At the PBEsol level, tetragonal BaZrO3 in No. 140 shows a calculated widest gap near the Fermi level of 3.134 eV and a calculated gap between filled and empty levels of 3.134 eV. In the lab, BaZrO3 (perovskite, Pm-3m) shows a band gap of 5.0 eV (powder, optical spectroscopy).